Calculated properties

Crystal	Space group	expt.	Theory	Volume per atom [Å3/atom]
LiYbCu2P2	P-3m1	-	DFT (r2SCAN)	15
C1 O2 Rb1	Pbam	volume = 16.09 Å³/atom (diffraction)	DFT (r2SCAN)	16